Li3Cu (Pm-3m) by DFT-PBE (remark: without LO-TO splitting) => top optical phonon 415 cm-1
AlB2N2P (I-4m2) by DFT-PBEsol (remark: without LO-TO splitting) => top optical phonon 937 cm-1
TiCu (Pmma) by DFT-PBEsol (remark: without LO-TO splitting) => top optical phonon 277 cm-1
WRu2Al (Fm-3m) by PET-OMAD-S (machine-learned potential) (remark: without LO-TO splitting) => top optical phonon 306 cm-1
B2 YRh (Pm-3m) by MACE-MPA-0 (machine-learned potential) (remark: without LO-TO splitting) => top optical phonon 139 cm-1
ordered GaAs0.75Sb0.25 (I-42m) by DFT-PBEsol (remark: without LO-TO splitting) => top optical phonon 257 cm-1
ScInAlN3 (P3m1) by MACE-MPA-0 (machine-learned potential) (remark: without LO-TO splitting) => top optical phonon 615 cm-1
C (Fd-3m), P = 8 GPa by DFT-PBEsol (remark: without LO-TO splitting) => top optical phonon 1328 cm-1; vs experimental value: C (diamond, Fd-3m) at ambient pressure: highest zone-centre phonon = 1332 cm⁻¹ (single crystal, Raman)
CaSi2Ge2 (P-3m1) by MACE-MPA-0 (machine-learned potential) (remark: without LO-TO splitting) => top optical phonon 258 cm-1
NiAs-type PtSn (P63/mmc) by DFT-PBEsol (remark: without LO-TO splitting) => top optical phonon 191 cm-1
AlB2-type TiB2, uniaxial [1-100] strain of +2.4% by PET-MAD-S 1.6 (machine-learned potential) (remark: without LO-TO splitting) => top optical phonon 802 cm-1
sphalerite (ZnS), P = 6 GPa by DFT-PBEsol (remark: without LO-TO splitting) => top optical phonon 311 cm-1; vs experimental value: ZnS (F-43m) at ambient pressure: highest zone-centre phonon = 277 cm⁻¹ (Raman scattering at room temperature)
cubic Cs2AgInCl6 by PET-OMAD-S (machine-learned potential) (remark: without LO-TO splitting) => top optical phonon 272 cm-1; vs experimental value: highest zone-centre phonon = 298 cm⁻¹ (powder, Raman spectroscopy)
O3-NaScO2 by PET-OMAD-S (machine-learned potential) (remark: without LO-TO splitting) => top optical phonon 520 cm-1
rock-salt NbC, P = 2 GPa by MEAM (force field) (remark: without LO-TO splitting) => top optical phonon 532 cm-1; vs experimental value: NbC (Fm-3m) at ambient pressure: zone-centre TO phonon = 17 THz, or 567 cm⁻¹ (zone-centre optical mode, TO and LO not distinguished)
antifluorite K2Se by DFT-PBEsol (remark: without LO-TO splitting) => top optical phonon 122 cm-1